Simulation summary

TaCrC (space group No. 156), -0.75% biaxial strain in the (11-20) plane / optB88-vdW / theoretical energy gap: 0.00 eV
WCl6 (space group R-3), at 2 GPa / HSE06+D3 / volumetric strain: -15.77 %
BiInS$_{3}$ (space group No. 11) / r²SCAN+rVV10 / theoretical lowest direct band-gap energy E$_{dir}$: 1.925 eV; vs lab value: BiInS3 (Pnma): band gap = 1.3 eV (film, 500 nm, optical absorption)
Mg$_{2}$CdZnSe$_{3}$S (space group No. 8) / HSE06 hybrid DFT / theoretical energy gap: 2.76 eV
FeTl3 (space group P42/mnm) / DFT (PBEsol) / net magnetic moment μ: 0.51 μB per atom
Zn$_{2}$GeSiAs$_{4}$ (space group No. 121) / DFT (PBEsol) / V/N: 21.8 Å³/atom
Y$_{6}$SnGeC$_{2}$ (space group No. 225) / DFT (PBEsol) / longitudinal sound velocity v$_{l}$ (polycrystalline): 5.620 km s⁻¹ / isotropic aggregate V$_{S}$: 3.447 km s⁻¹ / Debye characteristic temperature from elastic data: 403.5 K
ordered Ta$_{0.5}$Nb$_{0.5}$Mo (space group No. 12) / DFT (PBEsol) / Poisson's ratio from the Hill-averaged bulk and shear moduli: 0.342 / longitudinal sound velocity v$_{l}$ (polycrystalline): 5.434 km s⁻¹ / isotropic aggregate V$_{S}$: 2.662 km s⁻¹ / Debye characteristic temperature from elastic data: 350.9 K
Ba$_{2}$MgCd$_{3}$Ge$_{4}$ (space group No. 21) / DFT (PBEsol) / bulk modulus B$_{0}$: 52 GPa
CaAg$_{3}$Ga$_{2}$ (space group No. 65), +2% biaxial strain in the (001) plane, other dimensions held / HSE06 hybrid DFT (remark: doubtful) / E(ε) − E(0): 7.032 meV per atom
PdZn$_{3}$N (space group No. 221) / DFT-LDA / D(E) averaged from about 0.2 eV below to about 0.2 eV above E$_{F}$: 0.363 states/eV per atom
NaIn$_{2}$Cl$_{3}$ (space group No. 12) / HSE06 hybrid DFT / theoretical energy gap: 2.11 eV
ScLaPt$_{2}$Al$_{2}$ (space group No. 164) / DFT-LDA / V/N: 19.2 Å³/atom
Hf$_{6}$CdAg$_{5}$ (space group No. 35) / r²SCAN+rVV10 / D(E) averaged from about 0.4 eV below to about 0.4 eV above E$_{F}$: 0.447 states/eV per atom
Ca$_{3}$In$_{2}$Ge (space group No. 65) / r2SCAN meta-GGA (remark: doubtful) / D(E) averaged from about 0.2 eV below to about 0.2 eV above E$_{F}$: 0.241 states/eV per atom
BeCdSn2P4 (space group I-4) / r2SCAN meta-GGA (remark: without LO-TO splitting) / highest optical phonon frequency at Γ: 518 cm-1
MgGa$_{2}$Te$_{4}$ (space group No. 166) / HSE06+D3(BJ) / single-crystal elastic constant C13: 14.76 GPa / single-crystal elastic constant C33: 62.28 GPa / single-crystal elastic constant C44: 14.70 GPa / Poisson's ratio from the Hill-averaged bulk and shear moduli: 0.271
A-type Y2O3 (space group P-3m1), +3.6% shear strain between [0001] and [11-20] / r2SCAN meta-GGA (remark: without LO-TO splitting) / highest optical phonon frequency at Γ: 513 cm-1; vs lab value: unstrained Y2O3 (Ia-3): highest zone-centre phonon = 592 cm⁻¹ (powder, Raman)
MgV$_{4}$GaC$_{2}$ (space group No. 187) / DFT (PBEsol) / room-temperature resistivity: 34.7 μΩ cm
MnPt$_{8}$ (space group No. 139), +6.75% shear strain between [100] and [001] / PBEsol+DMFT / largest screened d-shell local moment in the paramagnetic phase: 3.956 μB / largest instantaneous d-electron local moment: 4.063 μB
In$_{3}$GaSb$_{2}$As$_{6}$ (space group No. 156), on the lattice of In3GaAl2As6 / r2SCAN meta-GGA / D(E) averaged from about 0.4 eV below to about 0.4 eV above E$_{F}$: 0.271 states/eV per atom
ordered ZnS$_{0.5}$Se$_{0.5}$ (space group No. 115), +0.8% biaxial strain in the (001) plane / DFT (PBEsol) / V/N: 20.9 Å³/atom
CaCdO$_{2}$ (space group No. 152) / PBEsol0+SOC (remark: without LO-TO splitting) / highest optical phonon frequency at Γ: 543 cm-1
Rb$_{2}$AuCuTe$_{2}$ (space group No. 12) / HSE06 hybrid DFT / V/N: 40.7 Å³/atom